Simulation summary

Task: estimate the GGA-PBEsol result for BaMg2Si2O7 [C2/c] (ε_[100] = +1%, uniaxial).
Answer: lowest optical phonon frequency at Γ (imaginary shown as negative) 59.06 cm^-1, mean high-frequency relative permittivity 2.935 and directionally averaged long-wavelength refractive index 1.713

Task: estimate the MACE-MPA-0 (machine-learned potential) result for MnAgCuAl [F-43m] (-2% biaxial strain in the (001) plane).
Answer: atomic volume 15 Å^3/atom

Q: What does HSE06 hybrid DFT give for Rb2PdH6 [Fm-3m] (+0.5% (001) biaxial strain)?
A: The atomic volume is 18 Å^3/atom.

Q: What does rVV10 give for UCo2Ge2 [I4/mmm]?
A: The E_f is -0.3 eV/atom.

Q: What does PET-MAD-S 1.6 (machine-learned potential) give for Zr5Bi [Cmmm]?
A: The bulk modulus B is 89 GPa.

Q: What does SevenNet-0 (machine-learned potential) give for ZrTiO4 [Pmmm]?
A: The atomic volume is 12 Å^3/atom.

Q: What does HSE12 give for Sc4RhCo2Hg [R-3m] (-1.2% (0001) biaxial strain)?
A: The mean density of states in a window of roughly ±0.2 eV centred on EF is 0.301 states/eV per atom, the spin polarization near the Fermi level is 18.12 % and the maximum local spin moment is 1.857 μB.

Q: What does r²SCAN+rVV10 give for Y3Ni4Si4 [Immm]?
A: The mean density of states in a window of roughly ±0.4 eV centred on EF is 0.547 states/eV per atom.

Q: What does r²SCAN+D3(BJ) give for Hf2Zr2Se7Te [Cm] (-1% uniaxial strain along [001])?
A: The longest Zr bond length in the first coordination shell is 2.895 Å and the mean ε_trans is 0.173 %.

Q: What does MVS give for ε-TeI4 (+2.4% (001) biaxial strain)?
A: The calculated energy band gap is 2.5 eV.

Q: What does GGA-PBEsol give for Bi2SbS4 [Imma]?
A: The mean density of states in a window of roughly ±0.4 eV centred on EF is 0.330 states/eV per atom.

Q: What does PET-OMat-S (machine-learned potential) give for LaMnGe [P4/nmm]?
A: The atomic volume is 22 Å^3/atom.

Q: What does rSCAN give for VS2 [P42/mnm] (+1.12% [001]/[110] shear strain)?
A: The mean density of states in a window of roughly ±0.2 eV centred on EF is 0.831 states/eV per atom.

Task: estimate the r2SCAN meta-GGA result for MgHg2S3 [Cm].
Answer: hole effective mass (harmonic mean over directions) 0.289 m₀ and total energy with respect to the Imm2-ordered phase 1.815 meV/atom

Task: estimate the HSE06 hybrid DFT result for K4NiPdS4 [C2/m].
Answer: atomic volume 24 Å^3/atom

Task: estimate the r²SCAN+D3(BJ) result for C4H5BrClN3 [P-1].
Answer: lowest optical phonon frequency at Γ (imaginary shown as negative) 47.97 cm^-1

Q: What does HSE06+D3 give for 1T-SnSe2 (+1.5% (10-10) biaxial strain)?
A: The calculated energy band gap is 1.3 eV.
As measured, unstrained SnSe2 (1T layered hexagonal (trigonal), P-3m1) has a band gap of 1.0 eV (optical absorption).

Task: estimate the DFT-LDA result for AgHgSI [Pmma] (+1.6% (001) biaxial strain).
Answer: calculated energy band gap 1.1 eV

Q: What does HSE06+D3(BJ) give for C24H20ClNO2Se2 [P-1]?
A: The calculated direct gap Eg,dir is 1.561 eV.

Task: estimate the r2SCAN meta-GGA result for Cu3In [Fm-3m].
Answer: atomic volume 14 Å^3/atom

Q: What does HSE06 hybrid DFT give for Y8Pd [P-62m] (remark: doubtful: it includes the strain energy of another functional's geometry)?
A: The E_f is -0.2 eV/atom.

Task: estimate the HISS result for MnCo2Ge [Fm-3m] ((111) biaxial strain, ε∥ = +2%, ε⊥ = 0) (remark: doubtful).
Answer: energy difference ΔE with respect to the unstrained lattice 7.972 meV/atom and mean in-plane stress σ∥ (positive = tensile) 4.557 GPa

Task: estimate the WC result for MgZrPdZn [F-43m].
Answer: atomic volume 17 Å^3/atom

Q: What does GGA-PBEsol give for Mg2ZrGeN4 [P2/m]?
A: The E_f is -0.9 eV/atom.

Q: What does r²SCAN+SOC give for Ti3MoGa2 [Cmmm]?
A: The mean density of states in a window of roughly ±0.2 eV centred on EF is 0.356 states/eV per atom.

Q: What does LAK give for Al4CO4 [Cmc21] (+2% (001) biaxial strain)?
A: The energy difference ΔE with respect to the unstrained lattice is 7.811 meV/atom and the mean in-plane stress σ∥ (positive = tensile) is 5.105 GPa.

Q: What does GGA-PBEsol give for Y2TeS [P63/mmc]?
A: The mean density of states in a window of roughly ±0.2 eV centred on EF is 0.264 states/eV per atom, the VRH shear modulus G is 47.62 GPa, the E_Hill is 120.2 GPa, the second-order elastic constant C11 is 125.7 GPa, the second-order elastic constant C12 is 52.99 GPa and the second-order elastic constant C13 is 65.98 GPa.

Q: What does GGA-PBEsol give for RhPt3 [Pm-3m] (+1.2% biaxial strain in the (001) plane)?
A: The atomic volume is 15 Å^3/atom.

Task: estimate the HSE06 hybrid DFT result for MgSn2I6 [C2/m].
Answer: calculated direct gap Eg,dir 2.891 eV

Task: estimate the HSE03 result for RbSeO2F [P21/m] (+1.6% (001) biaxial strain).
Answer: calculated energy band gap 4.9 eV

Q: What does r2SCAN meta-GGA give for Ag4AlGa3S8 [C2]?
A: The hole effective mass (harmonic mean over directions) is 0.626 m₀.

Task: estimate the GGA-PBEsol result for TaC [P63/mmc] (started as wurtzite).
Answer: mean density of states in a window of roughly ±0.2 eV centred on EF 0.416 states/eV per atom, Fermi velocity averaged over the Fermi surface 6.383 10⁵ m/s and relative energy (rocksalt phase = 0) 220.8 meV/atom